orthorhombic Cs2SnF4 (space group Pnma, #62) / DD-RSH-CAM / computed band gap by DD-RSH-CAM 4.73 eV
rhombohedral KNaGe2O3 (space group R32, #155) / r2SCAN / shear modulus 27 GPa / Young's modulus 66 GPa
cubic Au4In7Bi (space group P-43m, #215) / r2SCAN / energy of formation -0.26 eV per atom
AgHg2GaSe4 (space group I-4), (103) surface / r2SCAN / surface energy 0.29 J/m²
monoclinic Ti6Al2Ge4C3 (space group C2/c, #15) / r2SCAN / volume 14.6 Å³ per atom
tetragonal V2W2IrPt3 (space group I-4m2, #119), (1 1 6) facet / r2SCAN / surface energy 2.83 J/m²
orthorhombic cuprous phosphate (space group Pmn2_1, #31), (1 1 1) facet / r2SCAN+U+rVV10 / surface energy 0.85 J/m²
kesterite-type copper zinc tin sulphide / HSE06 / energy of formation -0.59 eV per atom [experimental value: formation enthalpy = -468 kJ/mol (at 298 K, by reaction calorimetry from simple sulphides)]
triclinic Si15As16P2S15 (space group P1, #1) / rev-vdW-DF2 / energy of formation -0.25 eV per atom
orthorhombic lanthanum monosilicide (space group Cmcm, #63) / r2SCAN / density 5.37 g/cm³ / energy above competing phases -33 meV/atom / cohesive energy 5.11 eV/atom / states at Fermi level 0.70 per eV per atom [experimental value: LaSi (orthorhombic, Pnma): density = 5.386 g/cm³ (X-ray density)]
orthorhombic Ti2Os3Si (space group Immm, #71) / r2SCAN / density 13.84 g/cm³ / cohesive energy 7.12 eV/atom / states at Fermi level 0.073 per eV per atom
cubic MgHf7O6N6 (space group Pa-3, #205) / r2SCAN / hole mass in the heaviest direction 1.98 mₑ / holes' distance to the next band at their edge 0.00 eV / holes' least distance to the next band, among the states near their edge 0.00 eV / distance from the holes' edge to the other spin's 0.00 eV
monoclinic Tl7MoP8O16F16 (space group C2/m, #12) / r2SCAN+rVV10 / largest atomic moment 2.22 μB / magnetisation 0.00 T / lead of parallel spins over the best other order -25 meV per magnetic atom
triclinic CaSi4O9 (space group P-1, #2) / r2SCAN / density 2.61 g/cm³ / energy above competing phases 52 meV/atom / cohesive energy 6.37 eV/atom
Th3As5S (space group Pmmn), (001) surface / r2SCAN (remark: on (001), O next to Th, H to As) / energy of H2O's fragments side by side in r2SCAN -0.86 eV
orthorhombic Zr6CuAu2 (space group Fmmm, #69) / PBEsol / volume 20.0 Å³ per atom